Simulation summary

When SrZn2P2 (P-3m1) is measured, the ionisation energy is 5 eV (powder, photoelectron yield spectroscopy).
Task: estimate the HSE06 result for a SrZn₂P₂(101) slab [I4/mmm, no. 139] (11.2 Å thick layer).
Answer: VBM depth below vacuum 5.10 eV

Task: estimate the mBEEF result for a two-dimensional crystal of AgInP₂Se₆ [P3̄1c, no. 163] (thickness of 2 layers).
Answer: VBM depth below vacuum 5.90 eV

Task: estimate the PBEsol+D3(BJ) result for a BaSrCdAs₂(110) slab [Cmc2₁, no. 36] (8.7 Å thick layer).
Answer: VBM depth below vacuum 2.44 eV

Task: estimate the r2SCAN result for a CsCl-type CsH(110) slab [Pm3̄m, no. 221] (13.1 Å thick layer).
Answer: VBM depth below vacuum 3.01 eV

Task: estimate the HSE06 result for arsenic on the carbon site in a sheet of CoC₄N₂H₄Cl₂ (1 in every 8 substituted) (remark: doubtful: the cell isn't fully relaxed).
Answer: VBM depth below vacuum 5.16 eV

Q: What does r2SCAN give for an ordered Mg₀.₂Cd₀.₄Zn₀.₄Se(112̄0) slab [R3m, no. 160] (8.3 Å thick layer)?
A: The VBM depth below vacuum is 6.06 eV.

Task: estimate the LDA result for a (010)-oriented slab of SrWO₄ (ca. 12 Å thick, in the ordered crystal's own setting, outermost O sites occupied by S).
Answer: VBM depth below vacuum 6.48 eV

Q: What does r²SCAN+rVV10 give for a SrTeO₄(010) slab [P2/c, no. 13] (18.1 Å thick layer)?
A: The VBM depth below vacuum is 5.89 eV.